Simulation summary

- Cu3Au-type InPt3: HISS+SOC (remark: without LO-TO splitting) highest phonon wavenumber at q = 0 (without LO–TO splitting) 191 1/cm
- Al3In3NP5 (P3m1), at 4.5 GPa: N12 (remark: without LO-TO splitting) highest phonon wavenumber at q = 0 (without LO–TO splitting) 545 1/cm
- InSn2 (Fmmm): PBEsol (remark: without LO-TO splitting) highest phonon wavenumber at q = 0 (without LO–TO splitting) 98 1/cm
- TaNbSb2 (Pmm2): PET-MAD-S 1.6 (machine-learned potential) (remark: without LO-TO splitting) highest phonon wavenumber at q = 0 (without LO–TO splitting) 240 1/cm
- IKO3 (Pmn21): HSE06 (remark: without LO-TO splitting) highest phonon wavenumber at q = 0 (without LO–TO splitting) 834 1/cm
- SbF3 (Ama2), at 1 GPa: r²SCAN+D3(BJ) (remark: without LO-TO splitting) highest phonon wavenumber at q = 0 (without LO–TO splitting) 574 1/cm
- BiTiZn (I4/mmm): r2SCAN (remark: without LO-TO splitting) highest phonon wavenumber at q = 0 (without LO–TO splitting) 261 1/cm
- Cs2F5Zn (P4/mmm), +2% biaxial strain in the (001) plane, other dimensions held: MACE-MPA-0 (machine-learned potential) (remark: without LO-TO splitting) highest phonon wavenumber at q = 0 (without LO–TO splitting) 436 1/cm
- AgAu2CuIn (P3m1): PBEsol (remark: without LO-TO splitting) highest phonon wavenumber at q = 0 (without LO–TO splitting) 191 1/cm
- FMnTe (P3m1): r²SCAN+rVV10 (remark: not the ground state; without LO-TO splitting) highest phonon wavenumber at q = 0 (without LO–TO splitting) 272 1/cm
- F4MoN2 (P-1), at 4 GPa: vdW-DF2 (remark: without LO-TO splitting) highest phonon wavenumber at q = 0 (without LO–TO splitting) 2419 1/cm
- Ti5VCN5 (P3m1): SevenNet-0 (machine-learned potential) (remark: without LO-TO splitting) highest phonon wavenumber at q = 0 (without LO–TO splitting) 615 1/cm
- AlBiInP (P-4m2): PBEsol (remark: without LO-TO splitting) highest phonon wavenumber at q = 0 (without LO–TO splitting) 351 1/cm
- Ba4O5Pb (I4), +2% biaxial strain in the (001) plane: r2SCAN (remark: without LO-TO splitting) highest phonon wavenumber at q = 0 (without LO–TO splitting) 399 1/cm
- AlPO4 (F-43m), on the lattice of AlVO4: HSE06 (remark: without LO-TO splitting) highest phonon wavenumber at q = 0 (without LO–TO splitting) 981 1/cm
- Ag2BaGa (R-3m): SevenNet-l3i5 (machine-learned potential) (remark: without LO-TO splitting) highest phonon wavenumber at q = 0 (without LO–TO splitting) 125 1/cm
- C2CsKPd (P3m1): HSE06 (remark: without LO-TO splitting) highest phonon wavenumber at q = 0 (without LO–TO splitting) 1911 1/cm
- CsAuPbTe2 (Cmme), on the lattice of CsAuCdTe2: r2SCAN (remark: without LO-TO splitting) highest phonon wavenumber at q = 0 (without LO–TO splitting) 192 1/cm
- IrNiSb (P4/nmm): PBEsol (remark: without LO-TO splitting) highest phonon wavenumber at q = 0 (without LO–TO splitting) 256 1/cm
- Ba2NPSr (P4/mmm): optPBE-vdW (remark: without LO-TO splitting) highest phonon wavenumber at q = 0 (without LO–TO splitting) 180 1/cm
- ordered Hg0.75Zn0.25Se (I-42m): Stillinger-Weber (force field) (remark: without LO-TO splitting) highest phonon wavenumber at q = 0 (without LO–TO splitting) 294 1/cm
- monoclinic NO2, at 6 GPa: HSE06+D3 (remark: without LO-TO splitting) highest phonon wavenumber at q = 0 (without LO–TO splitting) 1958 1/cm; vs lab value: NO2 (Im-3) at ambient pressure: highest zone-centre phonon 1724 cm⁻¹ (Raman)
- InRb2S4Sc (P-3m1): PET-MAD-S 1.6 (machine-learned potential) (remark: without LO-TO splitting) highest phonon wavenumber at q = 0 (without LO–TO splitting) 351 1/cm
- AlPdZr (P63/mmc): EAM (force field) (remark: without LO-TO splitting) highest phonon wavenumber at q = 0 (without LO–TO splitting) 245 1/cm
- AlPSi (P3m1), -1.5% biaxial strain in the (0001) plane: r2SCAN (remark: without LO-TO splitting) highest phonon wavenumber at q = 0 (without LO–TO splitting) 516 1/cm
- CoGe2Hf (P4/nmm), +4.5% biaxial strain in the (110) plane, other dimensions held: PET-OMat-S (machine-learned potential) (remark: without LO-TO splitting) highest phonon wavenumber at q = 0 (without LO–TO splitting) 269 1/cm
- Ta3W (Fm-3m), on the lattice of V3W: r2SCAN (remark: without LO-TO splitting) highest phonon wavenumber at q = 0 (without LO–TO splitting) 259 1/cm
- Ti4Ru (I4/m): r2SCAN (remark: without LO-TO splitting) highest phonon wavenumber at q = 0 (without LO–TO splitting) 293 1/cm
- BiIn2S6Sb (Pmn21): MACE-MPA-0 (machine-learned potential) (remark: without LO-TO splitting) highest phonon wavenumber at q = 0 (without LO–TO splitting) 328 1/cm
- Al4In2P5Sb (P3m1): PBEsol (remark: without LO-TO splitting) highest phonon wavenumber at q = 0 (without LO–TO splitting) 448 1/cm
- ordered Sn0.375Ge0.25Si0.375 (P3m1), at 1 GPa: r2SCAN (remark: without LO-TO splitting) highest phonon wavenumber at q = 0 (without LO–TO splitting) 378 1/cm
- Pt2Al3 (R-3m): MACE-MPA-0 (machine-learned potential) (remark: without LO-TO splitting) highest phonon wavenumber at q = 0 (without LO–TO splitting) 302 1/cm